Simulation summary

Task: estimate the DFT (PBEsol) result for KLaTiO₄ (space group I4mm).
Answer: ΔHf -3.0 eV atom⁻¹

Task: estimate the PBE+SOC result for HgSb₃ (space group Pm-3m) (keeping the HgBi₃ lattice).
Answer: electronic DOS in a window of about ±0.2 eV centered on the Fermi energy 0.781 states/eV per atom

Q: What does MACE-MPA-0 (machine-learned potential) give for ZrMoN₂ (space group P-3m1) (-2% strain applied along the [1-100] axis)?
A: The V/N is 11 A^3/atom.

Task: estimate the SevenNet-0 (machine-learned potential) result for Co₅Cu (space group P-6m2) (biaxially strained by -1.5% in the (0001) plane).
Answer: strain energy 6.207 meV/atom and average in-plane stress (tensile positive) -5.936 GPa

Task: estimate the PET-OMat-S (machine-learned potential) result for CaMoO₃ (space group Cmcm) (remark: doubtful: it relaxed to a cell whose proportions differ from the given one's by over 8%; without LO-TO splitting).
Answer: highest Γ-point phonon frequency 643 1/cm

Q: What does PBE+D3(BJ) give for SmSI-type hafnium chloronitride?
A: The lowest zone-centre optic mode frequency (negative when imaginary) is 106.8 1/cm, the average high-frequency dielectric constant is 5.166, the directionally averaged long-wavelength refractive index is 2.273 and the birefringence (ne − no) is -0.364.

Task: estimate the r2SCANh result for wurtzite CuCl (space group P63mc) (-1.6% uniaxial strain along [1-100]).
Answer: computed minimum direct energy gap 1.874 eV
Measurements on unstrained CuCl (F-43m) find a band gap of 3.4 eV.

Task: estimate the GFN1-xTB (tight binding) result for W₃NbS₈ (space group P-6m2).
Answer: electronic DOS in a window of about ±0.4 eV centered on the Fermi energy 0.263 states/eV per atom, Hill-averaged shear modulus GH 27.70 GPa, Hill Young's modulus EH 72.07 GPa, stiffness matrix element C11 179.9 GPa, stiffness matrix element C12 41.00 GPa and stiffness matrix element C13 14.64 GPa

Q: What does GFN1-xTB (tight binding) give for GaAl₃As₄ (space group P-3m1) (biaxially strained by -1.2% in the (11-20) plane) (remark: doubtful: it relaxed to a cell whose proportions differ from the given one's by over 8%)?
A: The V/N is 17 A^3/atom.

Q: What does DFT (PBEsol) give for MoV₃O₈ (space group C2/m) (biaxially strained by -1.5% in the (001) plane)?
A: The magnetic moment is 0.2 μB/atom.

Task: estimate the GW (G0W0@PBE) result for HgTe (space group P3221) (remark: doubtful: the result may have an error that comes from the set-up or the analysis).
Answer: computed minimum direct energy gap 1.217 eV
As measured, HgTe (F-43m) has a band gap of 0.0 eV (300 K).

Task: estimate the DFT (PBE) result for epsilon-Ag₃Sn (space group Pmmn) (biaxially strained by +2.4% in the (010) plane).
Answer: longest Ag–X distance (X = first-shell neighbor) 3.135 Å and εzz (z normal to the (010) plane) -2.077 %

Q: What does PBE+D3(BJ) give for GaPI (space group P-3m1)?
A: The ΔHf is 0.0 eV atom⁻¹.

Q: What does PET-OMat-S (machine-learned potential) give for Ta4Nb3C7 (space group R3m)?
A: The ΔHf is -0.6 eV atom⁻¹.

Q: What does PET-OMAD-S (machine-learned potential) give for Ti6BSi2 (space group P-62m) (+1% biaxial strain in the (0001) plane)?
A: The strain energy is 2.316 meV/atom and the average in-plane stress (tensile positive) is 2.595 GPa.

Q: What does DFT (PBEsol) give for plattnerite (plumbic oxide)?
A: The V/N is 14 A^3/atom.
In experiments on PbO2 (P42/mnm), the volume is 13.88 Å³/atom (diffraction).

Q: What does DFT (LDA) give for D019 YAl3 (space group P63/mmc) (-2.4% biaxial strain in the (0001) plane) (remark: doubtful)?
A: The strain energy is 11.07 meV/atom.

Q: What does r2SCAN+rVV10 give for boron nitride (space group P-6m2) (initial space group P-6m2)?
A: The B0 is 149 GPa.
When BN (4-coordinate) is measured, the bulk modulus is 369 GPa.

Task: estimate the PBEsol+U result for Co₂WMoO₈ (space group P2).
Answer: largest atomic spin magnetic moment 2.698 μ_B

Q: What does PBE+D3(BJ) give for CsCdF₂I (space group Pmmm) (biaxially strained by +0.5% in the (001) plane)?
A: The harmonic mean of the directional hole effective masses is 0.699 m_0, the strain energy is 0.263 meV/atom and the average in-plane stress (tensile positive) is 0.314 GPa.

Q: What does DFT (PBEsol) give for a 2D slab of W₂MoS₄Se₂ (in-plane strain: -1.5%, biaxial) (remark: doubtful)?
A: The ionization energy is 5.8 eV.

Task: estimate the DFT (PBE) result for cubic vanadium(II) oxide.
Answer: V/N 9 A^3/atom
Experiment gives it a volume of 8.74 Å³/atom (diffraction).

Task: estimate the DFT (PBE) result for alpha-anhydrous cadmium sulfate (biaxially strained by -1.5% in the (001) plane).
Answer: computed band gap 3.1 eV

Q: What does PET-OMat-S (machine-learned potential) give for Ga7As6Sb (space group I-4m2) (+0.8% biaxial strain in the (001) plane)?
A: The V/N is 25 A^3/atom.

Task: estimate the MACE-MPA-0 (machine-learned potential) result for Cd₂Pb₂S₃Se (space group P3m1).
Answer: ΔHf -0.5 eV atom⁻¹

Q: What does RPBE give for AuGaCl4 (space group C2/m) (remark: doubtful: it includes the strain energy of another functional's geometry)?
A: The ΔHf is -0.6 eV atom⁻¹.

Q: What does DFT (LDA) give for TlIn (space group Fd-3m)?
A: The electronic DOS in a window of about ±0.4 eV centered on the Fermi energy is 0.486 states/eV per atom and the ΔE vs. R-3m order is 0.425 meV/atom.

Task: estimate the PET-MAD-S 1.6+D3(BJ) (machine-learned potential) result for HfZrCl8 (space group P-1) (-2.4% biaxial strain in the (100) plane).
Answer: V/N 27 A^3/atom

Task: estimate the r2SCAN+rVV10 result for BiLaO₃ (space group Pmm2).
Answer: me* 0.38 m_0

Q: What does TPSS give for Ga5SbN4As2 (space group P3m1)?
A: The electronic DOS in a window of about ±0.4 eV centered on the Fermi energy is 0.152 states/eV per atom.

Q: What does DFT (PBEsol) give for Nb₂VN₃ (space group P-3m1)?
A: The computed band gap is 0.0 eV.

Q: What does PET-OMAD-S (machine-learned potential) give for CsBa2Br5 (space group I4/mcm) (remark: without LO-TO splitting)?
A: The highest Γ-point phonon frequency is 144 1/cm.